DFT results

We ran r²SCAN+D4 on ClH₂P (space group P2₁) and found that its density is 1.67 g cm⁻³ and its energy relative to the most stable decomposition products is 97 meV/atom.
When CsTl4I5 (space group I4/m) is calculated with r²SCAN+rVV10, the shear modulus μ is 6 GPa and the modulus of elasticity is 15 GPa.
We ran r2SCAN on N₂Ta₇Th (space group P4/mmm) and found that its magnetic moment is 0.00 Bohr magnetons per atom.
We ran HSE06 on dilithium cuprate (space group Immm) and found that its calculated minimum direct band gap is 3.96 eV.
When magnesium difluoride (space group Pnma) is calculated with PBE, the calculated band-gap energy is 6.73 eV. Experiment gives MgF2 (P42/mnm) a band gap of 12.4 eV (reflectance).
We ran PBE0 on LiBO2 (space group P21/c) and found that its Eg^PBE0 is 8.16 eV. When it is measured, the optical gap is 7.56 eV (vacuum-UV transmission cutoff).
We ran r²SCAN+rVV10 on Au₂PbS₂ (space group P2₁/c) and found that its magnetic moment is 0.00 Bohr magnetons per atom.
When CuRb₂S₄V (space group Fddd) is calculated with PBE, the density is 3.07 g cm⁻³, the energy relative to the most stable decomposition products is -25 meV/atom and the E_coh is 3.89 eV atom⁻¹.
When Ca3La4Cr2N8 (space group C2/m) is calculated with r2SCAN, the density is 5.48 g cm⁻³, the E_coh is 5.18 eV atom⁻¹ and the density of states at the Fermi energy is 0.101 per eV per atom.
We ran AFQMC on cohesion (with the RPA's size correction) on germanium(II) bromide (space group Pmn2₁) and found that its atomisation energy per atom calculated with AFQMC is 2.84 eV atom⁻¹ and its correlation share of E_coh is 51 %.
We ran PBE on InIr₅Sc₄ (space group P4/m) and found that its magnetic moment is 0.00 Bohr magnetons per atom.
When LiO₄ScZr (space group Pmc2₁) (compare: mixture) is calculated with LDA, the LDA equilibrium volume is 11.41 A^3/atom and the E_f (LDA) is -3.481 eV atom⁻¹.
When Zr3NiO (space group Cmcm) is calculated with r2SCAN, the enthalpy of formation is -1.40 eV atom⁻¹.
When GePdS (space group P2₁3) is calculated with HSE06, the calculated band-gap energy is 0.57 eV.
When Cl₂F₂V (space group P2/c) is calculated with r²SCAN+rVV10, the density is 2.81 g cm⁻³, the energy relative to the most stable decomposition products is 23 meV/atom and the E_coh is 4.14 eV atom⁻¹.
We ran r²SCAN+rVV10 on CsF₄O₂Re (space group Cm) and found that its density is 5.04 g cm⁻³, its energy relative to the most stable decomposition products is 10 meV/atom and its E_coh is 4.74 eV atom⁻¹.
We ran PBEsol+U+V (U and V by linear response) on BaFeO₈S₂ (space group C2/m) and found that its band gap calculated with PBEsol+U+V is 5.33 eV.
When full-Heusler Co₂HfSi is calculated with r²SCAN+rVV10, the density is 10.47 g cm⁻³, the energy relative to the most stable decomposition products is 68 meV/atom, the E_coh is 5.96 eV atom⁻¹ and the density of states at the Fermi energy is 0.17 per eV per atom.
When Ag₂CdZr (space group Fm3̄m) is calculated with r2SCAN, the shear modulus μ is 35 GPa and the modulus of elasticity is 95 GPa.
When Al₂LaNa₃P₄ (space group P2/c) is calculated with r2SCAN, the average volume per atom is 22.4 A^3/atom.
When Li₂S₃Zr (space group P2₁/m) is calculated with PBE, the enthalpy of formation is -1.50 eV atom⁻¹.
We ran r²SCAN+rVV10 on AgLuTe₂ (space group R3̄m) and found that its enthalpy of formation is -0.94 eV atom⁻¹.
We ran r²SCAN+rVV10 on cobalt manganite (space group P2/m) and found that its site magnetic moment (max.) is 4.07 μB, its μ0M is 0.16 T and its energy change from FM to the most stable non-FM ordering is -96 meV per magnetic atom. Experimentally, CoMn2O4 (spinel) has a saturation moment per atom of 0.014 μB (4 K).
We ran r²SCAN+rVV10 on TaI3Br (space group P-1) and found that its enthalpy of formation is -0.66 eV atom⁻¹.